DFT results

KVOF4 (#14)
functional: GW (G0W0 from r2SCAN)
calculated band-gap energy: 7.30 eV

Sc23MoSe24S24 (P1)
functional: DFT-r2SCAN
calculated band-gap energy: 1.10 eV

InGa3Se4 (P63mc)
functional: r2SCAN+rVV10
calculated band-gap energy: 1.15 eV

TiSn2O6 (P42/mnm)
functional: DD-RSH-CAM with spin-orbit coupling
calculated band-gap energy: 4.89 eV

Fe7Pd6 (#55)
functional: DFT-r2SCAN
calculated band-gap energy: 0.00 eV

Mg2Zr3O8 (#12)
functional: DD-r2SCANH with spin-orbit coupling
calculated band-gap energy: 6.74 eV

post-perovskite NaMgF3
functional: DFT-HSE06
calculated band-gap energy: 9.36 eV

Sc2TeO6 (#150)
functional: DFT-HSE06
calculated band-gap energy: 4.98 eV

LaNb3O9 (#12)
functional: DFT-HSE06
calculated band-gap energy: 3.24 eV
measured: LaNb3O9 (perovskite): band gap = 3.22 eV

α-quartz BeF2 (P3121)
functional: DFT-HSE06
calculated band-gap energy: 10.91 eV

1T-Sc2CCl2
functional: DFT-HSE06
calculated band-gap energy: 1.63 eV

Zn3N2 (Ia-3)
functional: DFT-HSE06
calculated band-gap energy: 0.96 eV
measured: Zn3N2 (Ia-3): band gap = 0.99 eV (film, optical gaps extrapolated to remove the Moss-Burstein shift)